DFT results

Q: What does r2SCAN+D4 give for Ag2CrO4 (disilver chromate) (space group #62)?
A: The computed smallest direct band-gap energy E_g,dir is 1.55 eV.

When SrMn2As2 (P-3m1) is measured, the ordered moment is 3.6 μB (trigonal CaAl2Si2-type, for Mn, neutron diffraction).
Task: estimate the vdW-DF-cx result for the strontium manganese arsenide SrMn2As2 (space group #164).
Answer: m_spin(Mn) 3.44 Bohr magnetons

In the lab, CuInTe2 (I-42d) shows a = 6.17 Å (298 K).
Q: What does optB88-vdW give for chalcopyrite copper indium ditelluride?
A: The unit-cell edge length a is 6.285 angstrom and the length of lattice vector c is 12.620 angstrom.

Task: estimate the HSE06, corrected for spin-orbit coupling result for ZrSnS3 (space group Pnma).
Answer: heat of formation -1.24 eV per atom